Calculated properties

compound	space group	case	experiment	theory	remark	result
rhombohedral Pb₄SSe₂Te	R3m	at 3 GPa	-	GFN1-xTB (tight binding)	without LO-TO splitting	maximum zone-center phonon frequency (no LO-TO splitting) 275 cm^-1
rhombohedral MgSe	R3m	+3% uniaxial deformation along [1-100]	unstrained MgSe (zinc blende, F-43m): band gap 4.05 eV (300 K)	HISS	-	computed minimum vertical band gap 3.973 eV
monoclinic Pb₂Sn₂Se₂TeS	Cm	-	-	DFT-HSE06	-	computed band gap 0.6 eV
orthorhombic PtNiSi₂	Pmc2₁	-	-	DFT-r2SCAN	-	density of states within about 0.2 eV of the Fermi energy 0.220 states/eV per atom
cubic Ti₄N	Pm-3m	same cell size and shape as Zr₄N	-	r²SCAN+SOC	-	total magnetic moment per atom 0.2 μ_B/atom
W4Rh	R-3m	-	-	DFT-r2SCAN	-	formation energy from the elements 0.2 eV/atom
monoclinic Mg₂ZnAsClI₂	Pm	-	-	DFT-r2SCAN	-	average volume per atom 32 Å³ per atom
tetragonal MgLa	P4/nmm	-	MgLa (Pm-3m): volume 31.05 Å³/atom (diffraction)	revTPSS	-	average volume per atom 30 Å³ per atom